First-principles data

| Compound | Space group | Case | Functional | Remark | Volume [Å³/atom] | experimental value |
|---|---|---|---|---|---|---|
| LiNbO3-type LiTaO₃ | - | - | PBE | - | 10.9 | volume = 10.57 Å³/atom (293 K, diffraction) |
| HfO₂ | #137 | -2% biaxial strain parallel to (110) | CHGNet 0.3.0+D3(BJ) (machine-learned potential) | - | 10.8 | unstrained HfO2 (P21/c): volume = 11.53 Å³/atom (diffraction) |
| Cr3B4 | Immm | - | optB86b-vdW | - | 7.9 | volume = 8.20 Å³/atom (diffraction) |
| PbSiC₂ | #115 | - | LDA | - | 13.6 | - |
| CuZrN₂ | #166 | - | WC | doubtful | 10.8 | - |
| C₇Sn | #156 | - | GFN1-xTB (tight binding) | - | 7.5 | - |
| VCoNiSi₃ | #160 | +2.4% [0001] uniaxial strain | PET-OMat-S (machine-learned potential) | - | 13.3 | - |
| Fe8PtNi3 | P-3m1 | - | PBEsol | - | 11.6 | - |
| 2H-MoTe2 | P63/mmc | +1% biaxial strain in the (0001) plane | LDA | - | 25.1 | unstrained MoTe2 (P63/mmc): volume = 24.96 Å³/atom (diffraction) |
| HfZr6CN6 | Cm | -0.75% biaxial strain in the (100) plane | LDA | - | 11.6 | - |
| LuGe₂ | #65 | +2% biaxial strain parallel to (100) | PBEsol | - | 19.8 | - |
| Pb₂Hg₂S₃Se | #160 | - | MACE-MPA-0 (machine-learned potential) | - | 32.7 | - |
| RbCsAu₆S₄ | #8 | - | PBE | - | 30.7 | - |
| LaYO₃ | #164 | - | PBEsol | - | 14.6 | - |
| SrPtBi | #187 | P = 2 GPa | PBEsol | - | 25.7 | - |
| B2 PtAl | - | - | LDA | - | 14.0 | - |
| InGaN₂ | #115 | +1.5% [001] uniaxial strain | SevenNet-l3i5 (machine-learned potential) | - | 13.9 | - |
| GaAl2N3 | Cm | +2% uniaxial strain along [100] | PBE | - | 11.1 | - |
| Li₂BiAsSnS₆ | #143 | - | LDA | - | 20.1 | - |
| TaTi₃Se₈ | #164 | - | GFN1-xTB (tight binding) | doubtful: it relaxed to a cell whose proportions differ from the given one's by over 8% | 19.0 | - |
| In₄AlBN₆ | #156 | P = 16 GPa | CHGNet 0.3.0 (machine-learned potential) | - | 12.3 | - |
| Cd₃ZnSeTe₃ | #160 | P = 1 GPa | LDA | - | 29.8 | - |
| Tl₂Al₂SSe₃ | #156 | -2.4% [11̄00] uniaxial strain | PBE+D3(BJ) | - | 25.8 | - |
| Mo₂VN₃ | #36 | - | PBEsol | - | 9.4 | - |
| Y₃GaC | #221 | - | revPBE | - | 23.3 | - |
| Co₂Cu₃ | #166 | -3% biaxial strain parallel to (0001) | MACE-MPA-0 (machine-learned potential) | - | 11.0 | - |
| IrPtGeSi | Pmn21 | - | r²SCAN | - | 15.3 | - |
| InGa₅N₆ | #8 | - | PBE | - | 12.4 | - |
| Ge5C7 | Cm | - | PBEsol | - | 12.2 | - |
| NbN | #189 | - | SevenNet-0 (machine-learned potential) | - | 11.8 | NbN (Fm-3m): volume = 10.57 Å³/atom (diffraction) |
| Al₂PSb | #166 | - | LDA | - | 18.9 | - |
| TiP | #194 | - | PET-MAD-S 1.6 (machine-learned potential) | doubtful: it relaxed to a cell whose proportions differ from the given one's by over 8% | 15.4 | - |